DFT results

formula, symmetry, case, observed, theory, remark, result
hardystonite (Ca2ZnSi2O7), -, -, "static permittivity 11 (polycrystal, microwave measurement)", BLYP, -, static dielectric constant 13.7
1T-chromium ditelluride, P-3m1, -, -, vdW-DF2, -, formation energy -0.18 eV per atom
delafossite silver indium oxide, R-3m, -, -, rev-vdW-DF2, -, formation energy -1.14 eV per atom
Er, P63/mmc, -, saturation moment per atom 9.1 μB, DFT-LDA, 4f moments left out, net magnetic moment 0.00 μB per atom
rock-salt barium monosulfide, Fm-3m, -, formation enthalpy -460 kJ/mol (298 K), revPBE+D3, -, formation energy -2.22 eV per atom
KGaSnSe4, I222, structure relaxed with r2SCAN+rVV10, "KGaSnSe4 (γ, cubic, Pa-3): band gap 2.1 eV", evGW0, -, theoretical band gap 3.47 eV
ErPt3, Pm-3m, -, volume 16.63 Å³/atom (diffraction), DFT-LDA, -, volume 16.1 Å³ per atom
LuFe2O4, R-3m, -, -, r2SCAN+D4, -, longitudinal speed of sound 6.02 km/s; transverse speed of sound 2.97 km/s; Debye temperature 434 K
CeRu2Si2, I4/mmm, -, "C33 121.5 GPa (tetragonal ThCr2Si2-type, 300 K, elastic constants reported in earlier work)", vdW-DF-cx, -, elastic constant C33 242 GPa; elastic constant C44 75.2 GPa; elastic constant C66 120 GPa
β-plumbic oxide, P42/mnm, -, volume 13.88 Å³/atom (diffraction), GGA-PBEsol, -, volume 14.2 Å³ per atom
LiGdF4, I41/a, -, bulk modulus 76 GPa (Birch-Murnaghan fit), "r2SCAN, Reuss's bound at 300 K", -, bulk modulus 77 GPa
rock-salt barium monoselenide, Fm-3m, structure relaxed with r2SCAN+rVV10, band gap 3.6 eV, G0W0@PBE, -, theoretical band gap 3.42 eV